1. sodium bisulfate (P2_1/c, No. 14), under +3.6% shear between [100] and [010]: PBE+D3(BJ) theoretical E_g (direct) 5.928 eV
2. Ag6Cl5I (Cmmm, No. 65): PET-OMAD-S (machine-learned potential) average volume per atom 21 Å^3/atom
3. omega-Zr (P6/mmm): PET-OMat-S (machine-learned potential) (remark: without LO-TO splitting) highest Γ-point phonon frequency 141 cm⁻¹
4. silica (Imma, No. 74), +1.6% (100) biaxial strain: r²SCAN (remark: doubtful) hole effective mass m_h* harmonically averaged over directions 1.851 m0
5. chalcopyrite silver gallium sulfide (I-42d, No. 122), under 2 GPa: GGA-PBEsol volume change -2.564 %
6. Ni2AlAs (Pmc2_1, No. 26): AM05 N(E) within ~0.2 eV of E_F 0.356 states/eV per atom
7. ordered GaSe0.5S0.5 (P-6m2, No. 187): GW (G₀W₀@PBE) theoretical E_g 2.0 eV
8. NaLiO (P6_3/mmc, No. 194): r²SCAN (remark: doubtful: it includes the strain energy of another functional's geometry) ΔE relative to F-43m -74.68 meV/atom
9. ordered Hf0.5Ti0.5Se2 (Cmmm, No. 65), +3% [100] uniaxial strain: GGA-PBEsol average volume per atom 24 Å^3/atom
10. Cr5B2Si (I4/mcm, No. 140): WC (remark: doubtful: it includes the strain energy of another functional's geometry) formation energy per atom -0.4 eV/atom
11. Ni2Si (Pnma): GGA-PBE N(E) within ~0.4 eV of E_F 0.418 states/eV per atom
12. Ti2TaVSi4 (Pmmm, No. 47), -0.75% [010] uniaxial strain: r²SCAN longest Ta–neighbour distance in the first coordination sphere 2.903 angstrom, ⟨ε_⊥⟩ 0.167 %
13. InAl3P2As2 (R3m, No. 160), under 2 GPa: PBE+D3 theoretical E_g 1.4 eV
14. Mo2Co (Fm-3m, No. 225), under 16 GPa: GGA-PBEsol length of lattice vector a 5.556 angstrom, calculated density 9.716 g/cm³, ⟨d_NN⟩ 2.406 angstrom, distance from cobalt to the closest atom in its first coordination shell 2.406 angstrom, longest Co–neighbour distance in the first coordination sphere 2.406 angstrom, volume change -6.000 %
15. Pt3PO4F3 (R3): PBE0@PBE theoretical E_g (direct) 3.049 eV
16. wurtzite-derived magnesium germanium nitride, +3% (100) biaxial strain: optB88-vdW theoretical E_g 2.2 eV [experimental value: MgGeN2 (Pna21): band gap = 4.28 eV (film, optical transmittance)]